DFT results

Lead replacing boron in BC$_{4}$CuN$_{4}$ (No. 215) (sublattice concentration 1/4) was studied in DD-PBE0, where its theoretical widest gap near the Fermi level equals 2.923 eV, its theoretical gap between filled and empty levels equals 1.884 eV, its net spin moment of the cell equals 1 μB and its largest spin moment on one atom equals 0.801 μB.
Within DFT-LDA, W substituting for Si in MgCu2SiSe4 (Pmn21) (12.5% W) (remark: doubtful) is found to have a theoretical widest gap near the Fermi level of 0.550 eV.
Measurements on undoped OZn (P63mc) find a band gap of 3.28 eV (powder, 300 K, photoluminescence). Within HISS, tin replacing zinc in B1 OZn (sublattice concentration 1/27) is found to have a theoretical widest gap near the Fermi level of 2.429 eV and a theoretical gap between filled and empty levels of 1.504 eV.
Within DFT (r2SCAN), selenium replacing chlorine (site 2 of 3) in AgCl$_{5}$Na$_{4}$ (No. 12) (sublattice concentration 1/15) is found to have a theoretical widest gap near the Fermi level of 2.536 eV and a theoretical gap between filled and empty levels of 0.684 eV.
Tellurium replacing arsenic in AlAsB$_{3}$P$_{3}$ (No. 6) (sublattice concentration 1/8) was studied in hybrid DFT (HSE06), where its theoretical widest gap near the Fermi level equals 0.821 eV and its theoretical gap between filled and empty levels equals 0.000 eV.
Within hybrid DFT (HSE06), zinc replacing mercury in cubic F$_{2}$Hg (sublattice concentration 1/16) is found to have a theoretical widest gap near the Fermi level of 2.939 eV and a theoretical gap between filled and empty levels of 2.939 eV.
Within hybrid DFT (HSE06), arsenic replacing nickel (site 2 of 3) in Ba$_{6}$Ni$_{5}$O$_{15}$ (No. 155) (sublattice concentration 1/5) (remark: doubtful) is found to have a theoretical widest gap near the Fermi level of 1.718 eV.
MgSTe$_{3}$Zn$_{3}$ (No. 38) was studied in HISS, where its theoretical widest gap near the Fermi level equals 1.750 eV and its theoretical gap between filled and empty levels equals 1.750 eV.
Experimentally, undoped Ca2O4Sn (Pbam) has a band gap of 5.05 eV. Carbon replacing oxygen (5-fold site) in Ca$_{2}$O$_{4}$Sn (No. 55) (sublattice concentration 1/32) was studied in hybrid DFT (HSE06), where its theoretical widest gap near the Fermi level equals 2.558 eV, its theoretical gap between filled and empty levels equals 2.558 eV, its net spin moment of the cell equals 2 μB and its largest spin moment on one atom equals 1.206 μB.
Within DFT (PBEsol), AsCd$_{8}$Mg$_{8}$S$_{4}$Te$_{11}$ (No. 5) (remark: doubtful: the moment doesn't fit the electron count, so bands are partly filled on this k-mesh) is found to have a theoretical widest gap near the Fermi level of 1.105 eV and a theoretical gap between filled and empty levels of 0.000 eV.
CaO$_{4}$Sc$_{2}$ (No. 63) was studied in HISS, where its theoretical widest gap near the Fermi level equals 5.354 eV and its theoretical gap between filled and empty levels equals 5.354 eV.
Within RS-DDH, sulfur replacing bromine in BrO$_{4}$Y$_{3}$ (No. 63) (sublattice concentration 1/4) is found to have a theoretical widest gap near the Fermi level of 3.570 eV, a theoretical gap between filled and empty levels of 2.742 eV, a net spin moment of the cell of 1 μB and a largest spin moment on one atom of 0.813 μB.
Within r2SCAN+D3(BJ), Al$_{2}$BrClTe$_{2}$ (No. 8) is found to have a theoretical widest gap near the Fermi level of 2.605 eV and a theoretical gap between filled and empty levels of 2.605 eV.
As measured, undoped SZn (2H, P63mc) has a band gap of 3.91 eV (2 K, gap at Gamma). Tellurium replacing sulfur in 2H-SZn (12.5% Te-doped) was studied in TASK, where its theoretical widest gap near the Fermi level equals 3.069 eV and its theoretical gap between filled and empty levels equals 3.069 eV.
Phosphorus replacing sulfur (site 1 of 5) in a sheet of S$_{5}$Se$_{5}$Sn$_{4}$Ti (sublattice concentration 1/10) was studied in DFT (r2SCAN), where its theoretical widest gap near the Fermi level equals 0.465 eV and its theoretical gap between filled and empty levels equals 0.000 eV.
Within vdW-DF-cx, bismuth replacing antimony (site 2 of 3) in Sb$_{3}$ScSe$_{3}$Te$_{3}$ (No. 8) (sublattice concentration 1/9) is found to have a theoretical widest gap near the Fermi level of 0.342 eV and a theoretical gap between filled and empty levels of 0.342 eV.